Computed values

Within r²SCAN+D3(BJ), monoclinic CaTiBr5 (space group C2/c) is found to have a heat of formation of -1.9 eV per atom.
Within LDA, triclinic C9H6FNO3Te (space group P-1) is found to have an atomic volume of 10 A^3/atom.
orthorhombic CH3Cl (space group Cmc2_1) (under 3 GPa) was studied in LDA, where its theoretical E_gap equals 5.0 eV.
Within HSE06, ZrAgSn (space group P-62m) is found to have a wavenumber of the lowest-lying optical phonon at the Brillouin zone centre (negative if imaginary) of -61.62 cm⁻¹.
Within SCAN+rVV10, orthorhombic CSi3 (space group Pmmn) is found to have an atomic volume of 15 A^3/atom.
In experiments on CH6BF4N3 (R3m) at ambient pressure, the volume is 9.73 Å³/atom (diffraction). Within rVV10, rhombohedral CH6BF4N3 (space group R3m) (under 1 GPa) is found to have an atomic volume of 8 A^3/atom.
cubic Lu6In2N (space group Fm-3m) (using the Sc6In2N cell parameters) was studied in PBEsol, where its incompressibility equals 120 GPa.
tetragonal Nb3MoC4 (space group I4/mmm) was studied in HSE06, where its incompressibility equals 340 GPa.
Within PET-OMAD-S (machine-learned potential), monoclinic GaTeS (space group P2_1/c) is found to have an atomic volume of 24 A^3/atom.
Within PBEsol, hexagonal RbKNaSb (space group P6_3mc) is found to have an atomic volume of 39 A^3/atom.
Within r2SCAN, tetragonal ScRhPtSn (space group I-4m2) (+4.5% (110) biaxial strain, out-of-plane dimension fixed) is found to have a DOS within ~0.2 eV of E_F of 0.482 states/eV per atom, an avg. Fermi velocity v_F of 2.738 10⁵ m/s, a strain energy E_s of 75.68 meV/atom and an average in-plane stress (tensile positive) of 14.29 GPa.
Ba4ZnAg2Al (space group Pmm2) (Pmm2 order with 50% unlike pairs) was studied in r2SCAN, where its cell parameter a equals 4.793 Å, its b lattice parameter equals 5.178 Å, its unit-cell edge length c equals 11.71 Å, its volumetric mass density equals 4.897 g/cm^3 and its average nearest-neighbor distance ⟨d_NN⟩ equals 3.064 Å.